Calculated properties

Ga2AlSb3 [Imm2] (-3% uniaxial deformation along [100]) was studied in DFT (PBEsol), where its cell volume per atom equals 28 Å³/atom.
In4P2AsSb [P-4m2] was studied in MACE-MPA-0 (machine-learned potential), where its cell volume per atom equals 30 Å³/atom.
VHI [P6_3/mmc] was studied in SevenNet-0 (machine-learned potential), where its cell volume per atom equals 23 Å³/atom.
In2AlP3 [P3m1] was studied in DFT (PBEsol), where its cell volume per atom equals 24 Å³/atom.
Within SevenNet-l3i5 (machine-learned potential), MoV3O8 [C2/m] (+1.5% biaxial strain parallel to (001)) is found to have a cell volume per atom of 11 Å³/atom.
Within r2SCAN+SOC, double perovskite LiSr2ReO6 [Fm-3m] (+1% uniaxial deformation along [111]) is found to have a cell volume per atom of 12 Å³/atom.
MgFeCr4O8 [Imm2] (-0.75% uniaxial deformation along [100]) was studied in SevenNet-0 (machine-learned potential), where its cell volume per atom equals 11 Å³/atom.
Experimentally, unstrained CrSi2 (P6422) has a volume of 12.02 Å³/atom (diffraction). Within DFT (PBEsol), CrSi2 [P6422] (-1.2% uniaxial strain along [0001]) is found to have a cell volume per atom of 12 Å³/atom.
ordered Sn0.9Si0.1 [R3m] was studied in DFT (PBEsol), where its cell volume per atom equals 33 Å³/atom.
CrGaO3 [R32] (+1.5% biaxial strain parallel to (0001)) was studied in PET-OMat-S (machine-learned potential), where its cell volume per atom equals 10 Å³/atom.
TiZr4O10 [I4/mmm] was studied in MACE-MPA-0 (machine-learned potential), where its cell volume per atom equals 11 Å³/atom.
Experimentally, AgSbTe2 (P4/mmm) has a volume of 27.91 Å³/atom (293 K, diffraction). AgSbTe2 [R3m] was studied in DFT (PBE), where its cell volume per atom equals 37 Å³/atom.